First-principles data

| formula | symmetry | case | method | result | observed |
|---|---|---|---|---|---|
| orthorhombic carbon dioxide | Pbcn | - | DFT-r2SCAN | atomic volume 15 Å³ per atom | CO2 (Pa-3): volume = 14.82 Å³/atom (150 K, diffraction) |
| monoclinic Fe2MoO6 | Cm | - | r2SCAN+U | atomic volume 14 Å³ per atom | - |
| monoclinic PtWSe4 | Cm | - | r2SCAN+rVV10 | calculated density 8.77 g cm⁻³; energy relative to competing phases 96 meV/atom; cohesive energy 4.65 eV atom⁻¹ | - |
| orthorhombic Rh2GaAs | Pmn21 | - | DFT-r2SCAN | formation enthalpy -0.6 eV atom⁻¹ | - |
| monoclinic SnSiF | P2/c | no spin | r2SCAN+rVV10 | calculated density 4.53 g cm⁻³; cohesive energy 4.39 eV atom⁻¹; density of states at the Fermi energy 0.147 per eV per atom | - |
| Ca6HgO8 | Fm-3m | - | DFT-r2SCAN | net magnetic moment μ 0.0 μB/atom | - |
| trigonal Sr2AgHgSnSb | P3m1 | - | r2SCAN+rVV10 | bulk modulus B_0 43 GPa | - |
| monoclinic CaNiScO4 | P2/c | - | DFT-HSE06 | atomic volume 13 Å³ per atom | - |
| fluorite-type PtAl2 | Fm-3m | - | DFT-r2SCAN | bulk modulus B_0 143 GPa | - |
| monoclinic tin monocarbide | P21/m | - | r2SCAN+rVV10 | net magnetic moment μ 0.0 μB/atom | - |
| triclinic BaCrHfO6 | P1 | - | DFT-r2SCAN | net magnetic moment μ 0.0 μB/atom | - |
| monoclinic SrLa3SbSe4 | P21/m | - | DFT-r2SCAN | formation enthalpy -2.1 eV atom⁻¹ | - |
| ZnTaN2 | P21/m | - | DFT-r2SCAN | theoretical minimum direct band gap 0.36 eV | - |
| tetragonal Cr7Ge | P4/nmm | - | DFT-r2SCAN | formation enthalpy 0.0 eV atom⁻¹ | - |
| orthorhombic VZn | Cmmm | - | DFT-r2SCAN | atomic volume 14 Å³ per atom | - |
| monoclinic NiPdF4 | P2/c | - | r2SCAN+U | formation enthalpy -1.8 eV atom⁻¹ | - |
| rhombohedral FeWO3F3 | R3 | - | DFT-r2SCAN | largest atom-resolved magnetic moment 3.94 μ_B; magnetization 0.00 T; energy by which FM order is favored over the best competing order -23 meV per magnetic atom | - |
| orthorhombic divanadium phosphide | Pnnm | (010) surface | DFT-r2SCAN | surface energy per unit area 2.3 J m-2 | - |
| monoclinic GdIn2O4 | P21/m | - | DFT-r2SCAN | calculated density 7.15 g cm⁻³; energy relative to competing phases 56 meV/atom; cohesive energy 5.26 eV atom⁻¹; density of states at the Fermi energy 0.04 per eV per atom | - |
| CaAl2F8 | P21/m | - | DFT-r2SCAN | net magnetic moment μ 0.0 μB/atom | - |
| rutile-type zirconium(IV) oxide | P42/mnm | - | r2SCAN+rVV10 | theoretical minimum direct band gap 4.12 eV | ZrO2 (monoclinic, P21/c): smallest direct gap = 5.3 eV (electron energy loss spectroscopy) |
| trigonal YCu5S4 | P-31m | - | r2SCAN+rVV10 | theoretical minimum direct band gap 1.48 eV | - |
| hexagonal ZnGaPO | P63mc | - | r2SCAN+rVV10 | formation enthalpy -0.9 eV atom⁻¹ | - |
| orthorhombic MgTcB4 | Cmmm | - | DFT-r2SCAN | calculated density 4.81 g cm⁻³; energy relative to competing phases 75 meV/atom; cohesive energy 5.71 eV atom⁻¹; density of states at the Fermi energy 0.24 per eV per atom | - |